Computed values

compound & space group & functional & volume [Å³/atom] & lab value \\
\hline
w-BN & P63mc & DFT (r2SCAN) & 6 & BN (F-43m): volume 5.91 Å³/atom (diffraction) \\